Calculated properties

Q: What does DFT (PBEsol) give for Pb2AlTaO6 [#123]?
A: The elastic tensor component C13 is 118.1 GPa, the elastic tensor component C33 is 300.6 GPa, the elastic tensor component C44 is 108.7 GPa, the Voigt-Reuss-Hill Poisson ratio ν_VRH is 0.258, the longitudinal sound velocity vl (polycrystalline) is 5.865 km/s and the transverse sound velocity vt of the polycrystalline aggregate is 3.349 km/s.

Q: What does optB88-vdW give for 1T-TiSe2 [P-3m1]?
A: The elastic tensor component C13 is 14.39 GPa, the elastic tensor component C33 is 36.47 GPa, the elastic tensor component C44 is 12.56 GPa and the Voigt-Reuss-Hill Poisson ratio ν_VRH is 0.235.
Measurements on it find a C33 of 39 GPa and a C44 of 14.3 GPa (trigonal, single crystal, inelastic neutron scattering).